DFT results

* o-FeLuO₃: r2SCAN0 spin magnetic moment μS on the iron atom 4.06 μB [measured: FeLuO3 (P63cm): ordered moment 2.84 μB (for Fe, 6 K, neutron diffraction)]
* SnHf₂C MAX phase in P6₃/mmc: vdW-DF2 elastic stiffness coefficient c33 221 GPa, elastic stiffness coefficient c44 73.9 GPa, elastic stiffness coefficient c66 71.4 GPa